First-principles data

- Cs2SnGeI6 [No. 123]: PET-MAD-S 1.6 (machine-learned potential) modulus of rigidity (Hill average) 9.39 GPa, aggregate Young's modulus Y (VRH) 23.75 GPa, C11 38.08 GPa, C12 5.75 GPa, C13 6.17 GPa, C33 38.54 GPa
- Ir2NiSi6 [No. 139]: PET-OMat-S (machine-learned potential) modulus of rigidity (Hill average) 36.41 GPa, aggregate Young's modulus Y (VRH) 101.8 GPa, C11 216.2 GPa, C12 117.8 GPa, C13 158.1 GPa, C33 215.1 GPa
- Co2NiAg [No. 160]: EAM (force field) modulus of rigidity (Hill average) 46.20 GPa, aggregate Young's modulus Y (VRH) 124.9 GPa, C11 216.6 GPa, C12 108.0 GPa, C13 92.98 GPa, C33 247.4 GPa
- La2PtPdBi2 [No. 160]: GGA-PBE (remark: doubtful) modulus of rigidity (Hill average) 32.81 GPa, aggregate Young's modulus Y (VRH) 85.64 GPa, C11 115.7 GPa, C12 49.68 GPa, C13 54.36 GPa, C33 110.6 GPa
- Sn2GeC [P-4m2]: PET-MAD-S 1.6 (machine-learned potential) modulus of rigidity (Hill average) 36.82 GPa, aggregate Young's modulus Y (VRH) 95.74 GPa, C11 127.5 GPa, C12 47.54 GPa, C13 61.38 GPa, C33 122.9 GPa
- CdZnSSe [No. 25]: GGA-PBE modulus of rigidity (Hill average) 21.72 GPa, aggregate Young's modulus Y (VRH) 57.63 GPa, ν_VRH 0.327, polycrystalline longitudinal elastic wave velocity v_l 4.169 km s⁻¹, transverse acoustic velocity v_T in polycrystalline form 2.115 km s⁻¹
- cubic CaSnO3: PET-MAD-S 1.6 (machine-learned potential) modulus of rigidity (Hill average) 95.80 GPa, aggregate Young's modulus Y (VRH) 240.9 GPa, C11 338.4 GPa, C12 78.66 GPa, C44 78.02 GPa [experimental value: CaSnO3 (Pnma): shear modulus = 89.3 GPa (powder, ultrasonic interferometry)]
- KBr [No. 225], keeping the KI lattice: LDA modulus of rigidity (Hill average) 6.10 GPa, aggregate Young's modulus Y (VRH) 13.79 GPa, C11 14.65 GPa, C12 2.02 GPa, C44 5.95 GPa [experimental value: unstrained KBr (Fm-3m): Young's modulus = 27 GPa, C11 = 34.21 GPa (single crystal, 300 K), C12 = 5.7 GPa (295 K); unstrained KBr (NaCl type, Fm-3m): C44 = 5 GPa (single crystal); unstrained KBr (rocksalt, Fm-3m): shear modulus = 7.2 GPa]
- Hg6SeS2Te3 [P31m]: Stillinger-Weber (force field) modulus of rigidity (Hill average) 16.19 GPa, aggregate Young's modulus Y (VRH) 43.76 GPa, C11 69.34 GPa, C12 39.06 GPa, C13 36.86 GPa, C33 79.14 GPa
- zinc blende CuBr: PBE+D3 modulus of rigidity (Hill average) 8.92 GPa, aggregate Young's modulus Y (VRH) 25.29 GPa, C11 57.89 GPa, C12 48.55 GPa, C44 13.72 GPa [experimental value: C11 = 43.5 GPa, C12 = 34.9 GPa, C44 = 14.7 GPa]
- CdHgZnTe3 [No. 156]: MACE-MPA-0 (machine-learned potential) modulus of rigidity (Hill average) 14.29 GPa, aggregate Young's modulus Y (VRH) 37.97 GPa, C11 60.06 GPa, C12 27.29 GPa, C13 22.50 GPa, C33 67.50 GPa
- ZrGeO4 [Pmn21]: rigid-ion Morse (force field) modulus of rigidity (Hill average) 120.8 GPa, aggregate Young's modulus Y (VRH) 315.3 GPa, ν_VRH 0.305, polycrystalline longitudinal elastic wave velocity v_l 8.700 km s⁻¹, transverse acoustic velocity v_T in polycrystalline form 4.607 km s⁻¹, θ_D from the mean sound velocity 687.6 K